Simulation summary

When Ni3Pd3Si2P (No. 189) is calculated with r2SCAN, the E_f is -0.6 eV per atom.
We ran r2SCAN on Ti3Mo3Sn2 (R32) and found that its E_f is -0.2 eV per atom.
When thallium pertechnetate (No. 198) is calculated with r2SCAN+rVV10, the E_f is -1.5 eV per atom.
We ran r2SCAN on Zn3RuS8 (R-3) and found that its E_f is -0.5 eV per atom.
When Cu3In3Se4Br4 (No. 81) is calculated with r2SCAN+rVV10, the E_f is -0.6 eV per atom.
When SnSiP (No. 164) is calculated with optB86b-vdW, the E_f is -0.1 eV per atom.
We ran r2SCAN on LuYCo4 (F-43m) and found that its E_f is -0.1 eV per atom.
When YSnP2 (No. 166) is calculated with r2SCAN, the E_f is -0.7 eV per atom.
When rock-salt LiCl (Fm-3m) is calculated with r2SCAN, the E_f is -2.1 eV per atom. In the lab, it shows a formation enthalpy of -2.117 eV/atom (298 K).
We ran r2SCAN+rVV10 on Hg2Sb3I (No. 15) and found that its E_f is -0.1 eV per atom.
We ran r2SCAN on Mo2ReAlSi5 (No. 42) and found that its E_f is -0.5 eV per atom.
We ran HSE06+D3 on SrSiP2 (No. 140) and found that its E_f is -0.8 eV per atom.
We ran r2SCAN+D4 on mercuric bromide (No. 164) and found that its E_f is -0.5 eV per atom. In the lab, HgBr2 (Cmc21) shows a formation enthalpy of -0.585 eV per atom (at 298 K).
When AcAlI (No. 164) is calculated with r2SCAN+rVV10, the E_f is -1.1 eV per atom.
We ran r2SCAN on Na3CuSn2S6 (No. 173) and found that its E_f is -0.8 eV per atom.
We ran r2SCAN on matlockite-type barium hydride chloride and found that its E_f is -1.9 eV per atom.
We ran r2SCAN on LiRhH2 (No. 166) and found that its E_f is -0.3 eV per atom.
When Hf2ON2 (No. 73) is calculated with r2SCAN, the E_f is -2.5 eV per atom.
We ran r2SCAN on RbC2O2 (No. 12) and found that its E_f is -1.1 eV per atom.
We ran HSE06 on Pb2ThO4 (No. 139) and found that its E_f is -2.3 eV per atom.
When RbTlS (No. 156) is calculated with vdW-DF-cx, the E_f is -0.7 eV per atom.
We ran r2SCAN on zinc cadmium selenocyanate (No. 1) and found that its E_f is 0.2 eV per atom.
When Na2InSb (No. 139) is calculated with r2SCAN, the E_f is -0.3 eV per atom.
We ran r2SCAN+rVV10 on Tl3AsTe3 (No. 160) and found that its E_f is -0.1 eV per atom.
We ran r2SCAN+rVV10 on Tl4HgI2Cl4 (No. 128) and found that its E_f is -0.9 eV per atom.
We ran r2SCAN on YBi2O4I (No. 123) and found that its E_f is -2.1 eV per atom.
We ran r2SCAN on tantalum dihydride (No. 164) and found that its E_f is -0.1 eV per atom.
When Hg2(CN)Cl (No. 129) is calculated with r2SCAN+rVV10, the E_f is 0.1 eV per atom.
When Cr2Ti2CN3 (No. 123) is calculated with r2SCAN, the E_f is -1.2 eV per atom.
When CsBSe2 (No. 64) is calculated with r2SCAN+rVV10, the E_f is -0.8 eV per atom.
We ran r2SCAN+rVV10 on CdZnTe2 (No. 122) and found that its E_f is -0.5 eV per atom.
We ran PBEsol on LuRh2Sn (No. 139) and found that its E_f is -0.8 eV per atom.